| Formula | Symmetry | Case | observed | Functional | Remark | Result |
|---|---|---|---|---|---|---|
| CeLaO₂ | R3̄m | Sr atom occupying a La lattice site (SrLa), 1 in every 7 substituted | - | DFT-r2SCAN | - | lattice constant a 3.572 Å; lattice constant c 17.53 Å; mean distance from the doped site to its 6 nearest neighbours 2.547 Å; change in volume per atom 0.009 % |
| ordered PbS₀.₅Se₀.₂₅Te₀.₂₅ | C2/m | - | - | DFT-r2SCAN | - | lattice constant a 14.45 Å; lattice constant b 4.360 Å; lattice constant c 7.543 Å; density 7.798 g/cm³; mean distance to the nearest neighbour 3.042 Å; β of the conventional cell 99.93 ° |
| Mg₄Zr₅ | I4/mmm | - | - | DFT-r2SCAN | - | lattice constant a 9.505 Å; lattice constant c 4.472 Å |
| La₂Te₅ | P2₁/m | Se atom occupying a Te lattice site (SeTe) (site 5 of 5), 1 in every 20 substituted | - | r2SCAN+D3(BJ) | - | lattice constant a 4.448 Å; lattice constant b 4.432 Å; mean distance from the doped site to its 6 nearest neighbours 3.169 Å; change in volume per atom -0.892 % |
| KLaSiS₄ | P2₁ | Sr atom occupying a K lattice site (SrK), 1 in every 4 substituted | - | DFT-r2SCAN | - | lattice constant a 6.660 Å; lattice constant b 6.603 Å; lattice constant c 8.420 Å; mean distance from the doped site to its 8 nearest neighbours 3.227 Å; change in volume per atom -3.707 % |
| Sc₂GeTe | P6₃/mmc | - | - | DFT-r2SCAN | - | lattice constant a 4.025 Å; lattice constant c 13.39 Å |
| ordered W₁.₅Mo₁.₅Pt | P4mm | - | - | DFT-r2SCAN | - | lattice constant a 3.954 Å; lattice constant c 7.927 Å |
| ordered In₀.₄Ga₀.₆P₀.₈As₀.₂ | Cm | - | - | DFT-r2SCAN | - | lattice constant a 13.29 Å; lattice constant b 3.998 Å; lattice constant c 9.845 Å |
| Li2TaBiO6 | R3 | - | - | DFT-r2SCAN | - | lattice constant a 5.212 Å; lattice constant c 14.01 Å |
| orthorhombic CuGeO₃ | Pmma | P atom occupying a Ge lattice site (PGe), 1 in every 6 substituted | - | r2SCAN+rVV10 | not the ground state | lattice constant a 8.219 Å; lattice constant b 2.929 Å; lattice constant c 4.867 Å; mean distance from the doped site to its 4 nearest neighbours 1.552 Å; change in volume per atom 0.580 % |
| Hf₃Cu | P4/mmm | Zr atom occupying a Hf lattice site (ZrHf) (13-fold site), 1 in every 24 substituted | - | DFT-r2SCAN | - | lattice constant a 3.149 Å; lattice constant c 7.854 Å; mean distance from the doped site to its 13 nearest neighbours 3.082 Å; change in volume per atom 0.170 % |
| MgLa₂Cu₄Si₃ | C222 | Al atom occupying a Si lattice site (AlSi) (5-fold site), 1 in every 9 substituted | - | DFT-r2SCAN | - | lattice constant a 5.938 Å; lattice constant b 5.949 Å; lattice constant c 10.16 Å; mean distance from the doped site to its 5 nearest neighbours 2.518 Å; change in volume per atom 0.728 % |
| ZrVGe | I4/mmm | - | a = 3.75 Å | DFT-r2SCAN | - | lattice constant a 3.735 Å; lattice constant c 14.52 Å; density 7.043 g/cm³; mean distance to the nearest neighbour 2.659 Å; shortest distance between two atoms 2.619 Å |
| Fe3PtN | Pm-3m | - | a = 3.857 Å (cubic, 293 K) | DFT-PBEsol | - | lattice constant a 3.797 Å |
| GeSiC₃ | R3̄m | - | - | DFT-r2SCAN | - | lattice constant a 3.067 Å; lattice constant c 38.00 Å |
| Hf₄Se | I4̄2d | - | - | DFT-r2SCAN | - | lattice constant a 8.310 Å; lattice constant c 6.130 Å; density 12.44 g/cm³; mean distance to the nearest neighbour 2.695 Å; shortest distance between two atoms 2.695 Å |
| MgSc₂Ir | Fm3̄m | Hf atom occupying a Sc lattice site (HfSc), 1 in every 16 substituted | - | DFT-r2SCAN | - | lattice constant a 6.674 Å; mean distance from the doped site to its 8 nearest neighbours 2.858 Å; change in volume per atom 0.030 % |
| Al₃N₂As | P6₃mc | Mg atom occupying an Al lattice site (MgAl) (next to 4 N), 1 in every 24 substituted | - | DFT-r2SCAN | - | lattice constant a 3.366 Å; lattice constant c 16.91 Å; mean distance from the doped site to its 4 nearest neighbours 2.113 Å; change in volume per atom 0.074 % |
| La₃Y₅S₈ | R3̄m | P atom occupying a S lattice site (PS) (next to 2 La and 4 Y), 1 in every 16 substituted | - | DFT-r2SCAN | - | lattice constant a 7.991 Å; lattice constant c 19.84 Å; mean distance from the doped site to its 6 nearest neighbours 2.799 Å; change in volume per atom 0.621 % |
| Sr₂PtZn | Amm2 | - | - | DFT-r2SCAN | - | lattice constant a 4.457 Å; lattice constant b 4.517 Å; lattice constant c 11.38 Å; density 6.317 g/cm³; mean distance to the nearest neighbour 2.874 Å; shortest distance between two atoms 2.564 Å |
| MoVS₃Se | P3m1 | Bi atom occupying a vanadium lattice site (Bi_V) (next to 6 S), 1 in every 6 substituted | - | rVV10 | - | lattice constant a 3.313 Å; lattice constant c 24.81 Å; mean distance from the doped site to its 6 nearest neighbours 2.758 Å; change in volume per atom 3.782 % |
| Pt₂AuAg₃ | P3̄m1 | In atom occupying an Ag lattice site (InAg), 1 in every 18 substituted | - | DFT-r2SCAN | - | lattice constant a 5.673 Å; lattice constant c 7.108 Å; mean distance from the doped site to its 12 nearest neighbours 2.874 Å; change in volume per atom 0.592 % |
| Ba₃HfSn₂O₉ | P3̄m1 | vanadium atom occupying a Sn lattice site, 1 in every 6 substituted | - | DFT-r2SCAN | - | lattice constant a 5.833 Å; lattice constant c 7.150 Å; mean distance from the doped site to its 6 nearest neighbours 1.984 Å; change in volume per atom -1.427 % |
| Ga₆PAs₂Sb₃ | P1 | Si atom occupying a Sb lattice site (SiSb) (site 3 of 3), 1 in every 6 substituted | - | DFT-r2SCAN | - | lattice constant a 4.094 Å; lattice constant b 7.132 Å; lattice constant c 10.92 Å; mean distance from the doped site to its 4 nearest neighbours 2.404 Å; change in volume per atom -2.777 % |